{"formula": "CrFeCo2N4", "sg": "Cm", "xc": "DFT (PBEsol)", "mean atomic volume [Å3/atom]": 9.4}
{"formula": "Cs3SbAsBr9", "sg": "P3m1", "xc": "TPSS", "mean atomic volume [Å3/atom]": 40.0}
{"formula": "scandium orthotantalate", "sg": "P-4m2", "xc": "DFT (PBE)", "mean atomic volume [Å3/atom]": 10.8}
{"formula": "sodium nitrite", "sg": "Imm2", "case": "[010] axis strained uniaxially by -1%", "experimental value": "unstrained NaNO2 (Imm2): volume 13.83 Å³/atom (diffraction)", "xc": "DFT (PBE)", "mean atomic volume [Å3/atom]": 13.9}
{"formula": "CsCl-type AlPd", "case": "[110] axis strained uniaxially by -0.8%", "xc": "PET-OMAD-S (machine-learned potential)", "mean atomic volume [Å3/atom]": 14.0}
{"formula": "white tin (elemental tin)", "case": "[110] axis strained uniaxially by -2.4%", "experimental value": "unstrained Sn (I41/amd): volume 27.06 Å³/atom (298 K, diffraction)", "xc": "PET-OMAD-S (machine-learned potential)", "mean atomic volume [Å3/atom]": 26.6}
{"formula": "HfVO4", "sg": "Cmmm", "xc": "DFT (PBE)", "mean atomic volume [Å3/atom]": 11.4}
{"formula": "AlVTe4", "sg": "I-4", "xc": "DFT (PBEsol)", "mean atomic volume [Å3/atom]": 31.0}
{"formula": "RuNi2Si6", "sg": "Immm", "xc": "PET-OMat-S (machine-learned potential)", "mean atomic volume [Å3/atom]": 13.9}
{"formula": "CoNi2Si6", "sg": "P-3m1", "case": "(0001)-plane biaxial strain: +1.5%", "xc": "DFT (PBE)", "mean atomic volume [Å3/atom]": 13.4}
{"formula": "AlGaS2Te", "sg": "Imm2", "xc": "r2SCAN meta-GGA", "mean atomic volume [Å3/atom]": 25.8}
{"formula": "SrCeCuO4", "sg": "I4mm", "case": "under 5 GPa", "xc": "SevenNet-0 (machine-learned potential)", "mean atomic volume [Å3/atom]": 12.7}